DFT (PBEsol) gives the (11-20) surface of CuAgBr2 [R3m] (8.1 Å film) an average nearest-neighbor distance of 2.445 angstrom, a height difference between the highest and lowest nuclei in the film of 6.906 angstrom and a separation of the closest pair of atoms of 2.387 angstrom.
r2SCAN+rVV10 gives orthorhombic Mo₂WSn₆ [#21] (remark: doubtful: the gap is so narrow that the bands may be inverted) a reciprocal of the direction-averaged inverse hole effective mass of 0.677 m0.
DFT (PBEsol) gives a neutral oxygen monovacancy (site 3 of 7) in orthorhombic lanthanum dititanate [#36] (44-atom cell) (remark: doubtful) a total spin magnetic moment of the cell of 0.222 μB and a largest single-site spin moment (m_max) of 0.021 μB.
rVV10 predicts that the (0001) face of hexagonal titanium carbide [#194] (4.3 Å film) (remark: doubtful: it includes the strain energy of another functional's geometry) has a surface energy σ of 1.81 J/m^2. As measured, TiC (Fm-3m) has a mean surface energy of 1.19 J/m² (polycrystal).
DFT (PBEsol) predicts that monoclinic IrCoGe₂ [#4] (remark: without LO-TO splitting) has an ω_max(Γ) of 285 cm⁻¹.
MACE-MPA-0 (machine-learned potential) predicts that a neutral Ga vacancy in In3GaAs2Sb2 [R3m] (32-atom cell, from the pure elements) has a ΔEf of 1.44 eV.
PET-OMat-S (machine-learned potential) predicts that the (111) face of fcc nickel (10.0 Å film) has a surface energy σ of 2.05 J/m^2. Experimentally, Ni (Fm-3m) has a mean surface energy of 2.28 J/m² (crystal-vapor).
r2SCAN+D3(BJ) gives a silicon substitutional on phosphorus (site 1 of 2) in orthorhombic In₂Ga₂P₃Sb [#38] (8.33% Si) a calculated maximum gap around the Fermi energy of 0.249 eV and a calculated occupied-unoccupied gap of 0.000 eV.
DFT (PBEsol) predicts that a neutral magnesium monovacancy (next to 4 Ga, 4 K and 6 Mg) in rhombohedral K₂Mg₃Ga₃ [#160] (32-atom cell, from the pure elements) has a ΔEf of 0.07 eV.
DFT (PBE) gives the (001) surface of α-PbO2-type SnO2 [Pbcn] (5.3 Å film) an EA of 6.52 eV. Experimentally, SnO2 (rutile, P42/mnm) has an electron affinity of 4.5 eV (approximate, from conduction band minimum versus vacuum).
DFT (PBE) predicts that a (001) film of CoPtNi (about 13 Å thick ({0001} on the underlying hexagonal axes), with Pd for the outermost Pt) has a vacuum work function of 4.72 eV.
mBJ predicts that a hafnium substitutional on titanium in cubic perovskite STO (1 in 8) has a calculated maximum gap around the Fermi energy of 3.007 eV and a calculated occupied-unoccupied gap of 3.007 eV. When undoped SrTiO3 (Pm-3m) is measured, the band gap is 3.2 eV (powder, photoelectrochemical photocurrent spectrum).